First-principles data

At the PET-OMAD-S (machine-learned potential) level, Au3Sn (space group Pmmn, #59) shows a lowest optical phonon at the zone centre (negative if imaginary) of 43.11 cm⁻¹.
At the PBEsol level, ZnHg3Te4 (space group P-43m, #215) shows a lowest optical phonon at the zone centre (negative if imaginary) of 19.24 cm⁻¹.
According to vdW-DF3-opt2, HfTi2Hg3 (space group P4/mmm, #123) has a lowest optical phonon at the zone centre (negative if imaginary) of 56.33 cm⁻¹.
At the MACE-MPA-0 (machine-learned potential) level, CaRhCoP2 (space group I-4m2, #119) (+3% shear strain between [110] and [001]) shows a lowest optical phonon at the zone centre (negative if imaginary) of 115.5 cm⁻¹.
According to PBEsol, LaYGaAl (space group F-43m, #216) has a lowest optical phonon at the zone centre (negative if imaginary) of 137.2 cm⁻¹, an electron-phonon coupling constant λ of 0.258 and an electrons' mean free path at 300 K of 10.58 nm.
At the PBEsol level, Ti4GaAlN2 (space group P-6m2, #187) shows a lowest optical phonon at the zone centre (negative if imaginary) of 105.3 cm⁻¹, a resistivity from phonons at 300 K (in the basal plane) of 19.30 μΩ cm, a resistivity from phonons at 300 K (along c) of 26.86 μΩ cm, an electron-phonon coupling constant λ of 0.276 and an electrons' mean free path at 300 K of 7.921 nm.
According to PET-OMat-S (machine-learned potential), TaRu3Ge2 (space group P4/mmm, #123) (+1.6% uniaxial strain along [001], other dimensions held) has a lowest optical phonon at the zone centre (negative if imaginary) of 48.39 cm⁻¹.
At the r2SCAN+D3(BJ) level, InGaSeTe (space group P3m1, #156) (-1% biaxial strain in the (0001) plane) shows a lowest optical phonon at the zone centre (negative if imaginary) of 16.02 cm⁻¹.
According to PBEsol, gallium phosphate (space group F-43m, #216) has a lowest optical phonon at the zone centre (negative if imaginary) of -130.0 cm⁻¹, a mean electronic relative permittivity of 2.155, a long-wavelength refractive index (mean over directions) of 1.468 and a birefringence (extraordinary less ordinary index) of 0.000. When GaPO4 (P3121) is measured, the electronic permittivity is 2.57 (optical). When GaPO4 (quartz type, P3121) is measured, the refractive index is 1.603 (at 589 nm).
According to PBEsol, NaRbK2OI2 (space group I4mm, #107) has a lowest optical phonon at the zone centre (negative if imaginary) of 23.41 cm⁻¹.
According to CAM-B3LYP, CaVZnF6 (space group P312, #149) (+3.6% biaxial strain in the (0001) plane) has a lowest optical phonon at the zone centre (negative if imaginary) of 120.9 cm⁻¹.
According to MEAM (force field), Cr2Co (space group Fd-3m, #227) (-1.5% biaxial strain in the (111) plane) has a lowest optical phonon at the zone centre (negative if imaginary) of 393.8 cm⁻¹.
At the PBEsol level, Be2Hg2ZnS5 (space group I-4m2, #119) (-1.2% uniaxial strain along [110]) shows a lowest optical phonon at the zone centre (negative if imaginary) of 23.55 cm⁻¹.
According to r²SCAN, SrAl2Te4 (space group Cccm, #66) has a lowest optical phonon at the zone centre (negative if imaginary) of 34.50 cm⁻¹, a mean lattice thermal conductivity at 300 K of 1.562 W/(m K) and a mean lattice thermal conductivity at 300 K with a single isotope of each element of 1.577 W/(m K).
According to MACE-MPA-0 (machine-learned potential), Pt8Co2ZnHg (space group I4/mmm, #139) has a lowest optical phonon at the zone centre (negative if imaginary) of 49.72 cm⁻¹.
At the HSE12s level, LaRuSn (space group P4/nmm) shows a lowest optical phonon at the zone centre (negative if imaginary) of 83.23 cm⁻¹.
According to SOGGA11, Ti3VIn2 (space group P4/mmm, #123) (at 10 GPa) has a lowest optical phonon at the zone centre (negative if imaginary) of 94.09 cm⁻¹.
At the r2SCAN+D3(BJ) level, Ta2AgF12 (space group P-1, #2) shows a lowest optical phonon at the zone centre (negative if imaginary) of 47.47 cm⁻¹.
According to PBEsol, IrN2 (space group P21/c) (+2.4% uniaxial strain along [010], other dimensions held) has a lowest optical phonon at the zone centre (negative if imaginary) of 171.9 cm⁻¹.
According to HSE12s, MgYAu2Zn2 (space group P-3m1, #164) has a lowest optical phonon at the zone centre (negative if imaginary) of 59.86 cm⁻¹.
At the r²SCAN level, silver lanthanum molybdate (space group I-4, #82) shows a lowest optical phonon at the zone centre (negative if imaginary) of 75.59 cm⁻¹, a mean electronic relative permittivity of 4.449, a long-wavelength refractive index (mean over directions) of 2.109 and a birefringence (extraordinary less ordinary index) of -0.033.
At the PBEsol level, LiAgGa2Te4 (space group I-4, #82) (+2.4% uniaxial strain along [110]) shows a lowest optical phonon at the zone centre (negative if imaginary) of 35.38 cm⁻¹.
According to PBEsol, GaAl4Sb5 (space group R3m, #160) has a lowest optical phonon at the zone centre (negative if imaginary) of 34.13 cm⁻¹.
According to PBEsol, Cu2ZnSnSeTe3 (space group Cm) (+2% biaxial strain in the (001) plane) has a lowest optical phonon at the zone centre (negative if imaginary) of 50.45 cm⁻¹.